formula, space group, case, theory, result, experiment
Be1 Co1 O4 Rh1, P4122, -, r2SCAN meta-GGA, total magnetic moment per atom 0.00 μB/atom, -
silicon disulfide, P42/nmc, -, HSE06+D3, average volume per atom 20.8 Å³ per atom, SiS2 (I-42d): volume = 21.34 Å³/atom (diffraction)
Ac1 Ca1 Ge3, Cmcm, (010) surface plane, r2SCAN meta-GGA, surface energy σ 0.51 J/m^2, -
F5 K1 Na1 O1 Sb1, P4212, (101) surface plane, r2SCAN meta-GGA, surface energy σ 0.24 J/m^2, -
Ag1 S2 Sc1 Se2 Sn1, Imma, -, r²SCAN+rVV10, enthalpy of formation -0.99 eV per atom, -
GaSbSiSe2, P63mc, -, r²SCAN+rVV10, bulk modulus B0 37 GPa, -
ZnScGaO4, P2/m, -, r2SCAN meta-GGA, G-modulus 67 GPa; modulus of elasticity in tension 178 GPa, -
In1 Rh4 Sn3, R3, "(10-11) surface plane, slab: large", r2SCAN meta-GGA, r²SCAN ΔE_ads(H) -0.20 eV; r²SCAN ΔE_ads(S) -0.93 eV; hydrogen adsorption energy minus sulfur adsorption energy with the r2SCAN meta-GGA functional 0.73 eV, -
Al1 Nb4, Fmmm, (115) surface plane, r2SCAN meta-GGA, surface energy σ 2.12 J/m^2, -
Mn4 Os1 Pd27, Pm-3m, -, r2SCAN meta-GGA, enthalpy of formation -0.17 eV per atom, -
2H-copper scandium oxide, P63/mmc, -, "a calculation of effective masses (r²SCAN on HSE06's structure, without spin-orbit coupling)", depth of the highest opposite-spin valence state below the valence band maximum 0.00 eV, -
Ag1 Ba2 Cs1 F2 Hg2 Se2 Te2, Cm, -, G0W0 from r²SCAN (with r²SCAN's spin-orbit coupling added), "calculated direct bandgap Eg,dir (G0W0 with SOC) 2.27 eV; calculated offset of the smallest direct gap above the band gap in G0W0 with SOC 0.02 eV", -
B6 N6 Zn1, P31m, -, r2SCAN meta-GGA, average volume per atom 15.4 Å³ per atom, -
Mo3 Nb2 O14, C2, -, HSE06 hybrid DFT, calculated band gap 3.95 eV, -
Cu2 O4 W1, C2/c, -, HSE06 hybrid DFT, calculated minimum direct energy gap 2.43 eV, "Cu2 O4 W1 (P1): band gap = 1.97 eV (powder, diffuse reflectance)"
Pd33Se4, P4/mmm, -, r²SCAN+rVV10, density 11.20 g/cc; ΔE vs. competing phases 38 meV atom⁻¹; E_coh 4.32 eV per atom; DOS at the Fermi level 1.00 per eV per atom, -